DFT results

Q: What does PET-MAD-S 1.6 (machine-learned potential) give for SnGeSi<sub>5</sub>C<sub>5</sub> in No. 8?
A: The volume is 17.3 Å³ per atom.

Q: What does GGA-PBE give for B<sub>6</sub>N<sub>5</sub>P in No. 8 ((001) biaxial strain, ε = +1.2%)?
A: The volume is 7.0 Å³ per atom.

Task: estimate the MACE-MPA-0 (machine-learned potential) result for tetragonal Ba2HfNbO6 in P4/mmm, no. 123.
Answer: volume 14.6 Å³ per atom

Q: What does PBE+D3(BJ) give for Cd<sub>2</sub>Hg<sub>2</sub>STe<sub>3</sub> in No. 6?
A: The volume is 32.4 Å³ per atom.

Task: estimate the PET-OMAD-S (machine-learned potential) result for beta-Sn<sub>3</sub>N<sub>4</sub>.
Answer: volume 16.6 Å³ per atom

Q: What does GGA-PBE give for W in No. 229?
A: The volume is 16.1 Å³ per atom.
When it is measured, the volume is 15.85 Å³/atom (diffraction).

Task: estimate the GGA-PBEsol result for B2 ScRu in No. 221 (P = 6 GPa).
Answer: volume 15.4 Å³ per atom
As measured, ScRu (Pm-3m) at ambient pressure has a volume of 16.43 Å³/atom (diffraction).

Task: estimate the PBE+D3(BJ) result for KSr2AsI2 in P-6m2.
Answer: volume 37.2 Å³ per atom

Q: What does GFN1-xTB (tight binding) give for SnSi<sub>4</sub>C<sub>3</sub>Ge<sub>2</sub> in No. 160?
A: The volume is 15.5 Å³ per atom.

Q: What does SevenNet-l3i5 (machine-learned potential) give for Mg<sub>6</sub>SiO<sub>8</sub> in No. 186?
A: The volume is 14.8 Å³ per atom.

Q: What does LDA give for SnCd<sub>4</sub>STe<sub>4</sub> in No. 160?
A: The volume is 25.7 Å³ per atom.

Task: estimate the PBE+D3(BJ) result for In<sub>3</sub>GaO<sub>6</sub> in No. 146.
Answer: volume 12.2 Å³ per atom